DFT results

With r²SCAN+rVV10, we obtain for Ca2Cd2P2Te (space group R-3m) a formation energy of -1.05 eV/atom.
With PBE, we obtain for C$_2$V$_2$Zr (space group P2$_1$2$_1$2) a magnetic moment of 0.00 μB/atom.
Calculations on ISb (space group C2/m) with optB86b-vdW yield a volume of 38.0 Å³/atom.
With r²SCAN+U, we obtain for CaMnTc2O6 (space group Pmn21) a largest atomic moment of 4.20 μB, a magnetisation of 0.00 T and a lead of parallel spins over the best other order of -166 meV per magnetic atom.
With HSEsol, we obtain for Cu2BH3S4 (space group Cm) a formation energy of -0.36 eV/atom.
With r2SCAN, we obtain for P$_3$RuTi$_2$ (space group R-3c) a volume of 14.8 Å³/atom.
With r2SCAN, we obtain for Fe$_3$O$_4$ (space group Imma) a largest atomic moment of 3.61 μB, a magnetisation of 0.64 T, a size of the spin polarisation at Fermi level of 100 % and a lead of parallel spins over the best other order of -245 meV per magnetic atom. Measurements on Fe3O4 (Fd-3m) find an ordered moment of 3.7 μB (powder, for Fe, 298 K, B (octahedral) site, room temperature uncertain) and a saturation magnetisation of 0.603 T (bulk value).
Calculations on F$_6$HfRb$_2$ (space group P-3m1) with HSE06 yield a formation energy of -3.56 eV/atom.
With HSE06, we obtain for F$_6$FeKRb$_2$ (space group Fm-3m) a narrowing of the HSE06 gap on aligning the spins of 0.12 eV and a HSE06 gap with parallel spins of 5.30 eV.
Calculations on TiSb2 (space group I4/mcm) with the RPA on formation and cohesion (on PBEsol's orbitals) (remark: from hcp Ti) yield a formation energy by the RPA of -0.48 eV per atom.
Calculations on Ba$_2$O$_6$ReTi (space group P4/mmm) with r2SCAN yield a largest atomic moment of 1.11 μB, a magnetisation of 0.00 T and a lead of parallel spins over the best other order of -363 meV per magnetic atom.
Calculations on GeS$_2$ (space group I-42d) with r2SCAN yield a magnetic moment of 0.00 μB/atom.
Calculations on CdPRb (space group P4/nmm) with HSEsol yield a formation energy of -0.39 eV/atom.
Calculations on Li2Ni4TiO8 (space group P-1) with r2SCAN yield a computed least direct gap of 0.28 eV.
Calculations on Tl4VCl6 (space group Im-3m) with r²SCAN+U+rVV10 yield a volume of 32.3 Å³/atom.
Calculations on Cl$_2$ITe$_6$ (space group Cm) with r²SCAN+rVV10 yield a formation energy of -0.21 eV/atom.
Calculations on LiCoPO4 (space group P21) with r²SCAN+U yield a volume of 12.1 Å³/atom. Experimentally, LiCoPO4 (Pnma) has a volume of 10.11 Å³/atom (300 K, diffraction).
With PBE, we obtain for PtTi (space group Cmcm) a bulk modulus of 183 GPa.
With r²SCAN+rVV10, we obtain for LuMgPtTl (space group F-43m) a density of 12.84 g/cm³, a cohesive energy of 4.23 eV/atom and a states at Fermi level of 0.209 per eV per atom.
Calculations on N$_2$Na$_2$O$_5$ (space group P1) with r2SCAN yield a formation energy of -0.94 eV/atom.
With r²SCAN+U, we obtain for F$_4$H$_2$Mn (space group Fdd2) a volume of 11.1 Å³/atom.
With r²SCAN+rVV10, we obtain for rock-salt BaSe a shear modulus of 24 GPa and a Young's modulus of 59 GPa.
Calculations on FeI$_6$LiRu (space group P312) with r²SCAN+U+rVV10 yield a largest atomic moment of 3.83 μB, a magnetisation of 0.00 T and a lead of parallel spins over the best other order of -15 meV per magnetic atom.
With DD-r²SCANH, we obtain for K$_2$P$_3$ (space group Fmmm) an excess of the least direct gap over the band gap by DD-r2SCANH of 0.00 eV.